DFT results

Q: What does MACE-MPA-0 (machine-learned potential) give for CoNiGeSi (010) [Pmn21, no. 31] (slab thickness = 5.3 Å)?
A: The surface formation energy is 1.63 J/m².

Task: estimate the PET-OMat-S (machine-learned potential) result for the Zn(Al) defect in Ba2AlTaO6 [P4/mmm, no. 123] (on 1 of 4 sublattice sites).
Answer: ΔE_sub 4.04 eV

Task: estimate the r²SCAN result for SrPd2As2 [I4/mmm, no. 139].
Answer: N(E) within ~0.4 eV of E_F 0.403 states/eV per atom

Q: What does rigid-ion Morse (force field) give for TiSiO4 (010) [Pmc21, no. 26] (slab thickness = 15.3 Å)?
A: The surface formation energy is 1.74 J/m².

Task: estimate the GGA-PBEsol result for CoPtAl2 (010) [Pmc21, no. 26] (slab thickness = 15.5 Å).
Answer: work function Φ 4.88 eV

Q: What does r²SCAN give for LiBGeO4 (100) [I-4, no. 82] (slab thickness = 11.4 Å)?
A: The electron affinity χ is 3.63 eV.

Q: What does GGA-PBE give for the Ti(Sc) defect in La3ScGe3 [P-6m2, no. 187] (on 1 of 4 sublattice sites)?
A: The ΔE_sub is 0.74 eV.

Task: estimate the HSE06 result for RbKSe3 [P1, no. 1].
Answer: calculated max. energy gap near E_F 1.502 eV and calculated energy of the lowest unoccupied state relative to the highest occupied state 1.502 eV

Q: What does MACE-MPA-0 (machine-learned potential) give for Sc2In (11-20) [P63/mmc, no. 194] (slab thickness = 10.0 Å)?
A: The surface formation energy is 1.07 J/m².

Task: estimate the GGA-PBEsol result for a neutral Li interstitial in Al2B4PN5 [C222] (24-atom cell, from the pure elements).
Answer: formation energy 3.15 eV

Q: What does GGA-PBEsol give for the Cu(Ni) defect in hexagonal close-packed Ni (2.78% Cu doping)?
A: The cell parameter a is 2.449 Å, the c is 4.021 Å, the average distance from the dopant site to its 12 nearest neighbors is 2.463 Å and the relative variation of the volume per atom is 0.303 %.

Task: estimate the PET-OMat-S+D3(BJ) (machine-learned potential) result for Bi4Sb2Te9 [C2/m, no. 12] (remark: without LO-TO splitting).
Answer: top zone-centre optical mode 153 1/cm

Q: What does PET-OMAD-S (machine-learned potential) give for the Pb(Ag) defect in ordered AgTaS1.5Te1.5 [Amm2, no. 38] (on 1 of 6 sublattice sites)?
A: The ΔE_sub is 0.10 eV.

Task: estimate the GGA-PBEsol result for NbVO4 (110) [I41md, no. 109] (slab thickness = 7.0 Å).
Answer: work function Φ 5.27 eV

Task: estimate the GGA-PBEsol result for Au3Ag (010) [C2/m, no. 12] (slab thickness = 4.3 Å).
Answer: work function Φ 5.09 eV

Task: estimate the GGA-PBE result for AlBN2 (11-20) [R3m, no. 160] (slab thickness = 7.2 Å).
Answer: nearest-neighbor distance averaged over all atoms 1.632 Å, distance between the top and bottom atomic planes of the slab 6.328 Å and shortest interatomic contact 1.442 Å

Task: estimate the PET-OMAD-S+D3(BJ) (machine-learned potential) result for CaCd2As2 [P-3m1, no. 164].
Answer: volume 22.3 Å3/atom
As measured, CaCd2As2 (P-3m1) has a volume of 23.99 Å³/atom (diffraction).

Task: estimate the LDA result for ordered Si0.5Ge0.25Sn0.25 (11-20) [R3m, no. 160] (film thickness: 6.1 Å, termination: H).
Answer: ionisation energy 4.81 eV

Task: estimate the GGA-PBEsol result for ThBi2 [P4/nmm, no. 129].
Answer: volume 31.0 Å3/atom
In the lab, ThBi2 (P4/nmm) shows a volume of 31.27 Å³/atom (diffraction).

Task: estimate the r²SCAN+rVV10 result for MgPb (001) [C2/m, no. 12] (slab thickness = 5.4 Å) (remark: doubtful: it includes the strain energy of another functional's geometry).
Answer: surface formation energy 0.49 J/m²

Task: estimate the LDA result for hexagonal WSi2 (0001) [P6222, no. 180] (slab thickness = 6.6 Å) (remark: doubtful: it includes the strain energy of another functional's geometry).
Answer: surface formation energy 2.44 J/m²

Q: What does PBE+D3 give for a sheet of brucite MgH2O2 [P-3m1] (2 layers)?
A: The electron affinity χ is 0.40 eV.

Task: estimate the RPBE result for RhSi (001) [P21/c, no. 14] (slab thickness = 10.2 Å) (remark: doubtful: it includes the strain energy of another functional's geometry).
Answer: surface formation energy 1.33 J/m²

Q: What does PET-OMat-S (machine-learned potential) give for Al5Ga3B2As10 [R3m] (remark: doubtful: the cell and its end members may not have kept one structure)?
A: The enthalpy of mixing ΔH_mix from the R3m end members Ga4BAs5 and Al4BAs5 is 0.801 meV atom⁻¹.